First-principles data

r²SCAN+U gives Mn2AlOsO6 (R3, No. 146) a cell volume per atom of 10.2 Å³ per atom.
r2SCAN meta-GGA gives CsCu2IBr2 (Cmcm, No. 63) a cell volume per atom of 31.3 Å³ per atom.
HSE06 hybrid DFT predicts that ZrS3 (P2_1/m, No. 11) has a calculated smallest valence-to-conduction band separation at the same k-point of 2.03 eV. As measured, it has a smallest direct gap of 2.57 eV (ZrSe3 type, single crystal, E perpendicular to b, optical absorption).
HSE06 hybrid DFT predicts that 2H-AgGaO2 (P6_3/mmc, No. 194) has a cell volume per atom of 12.0 Å³ per atom. Experimentally, AgGaO2 (Pna21) has a volume of 13.59 Å³/atom (293 K, diffraction).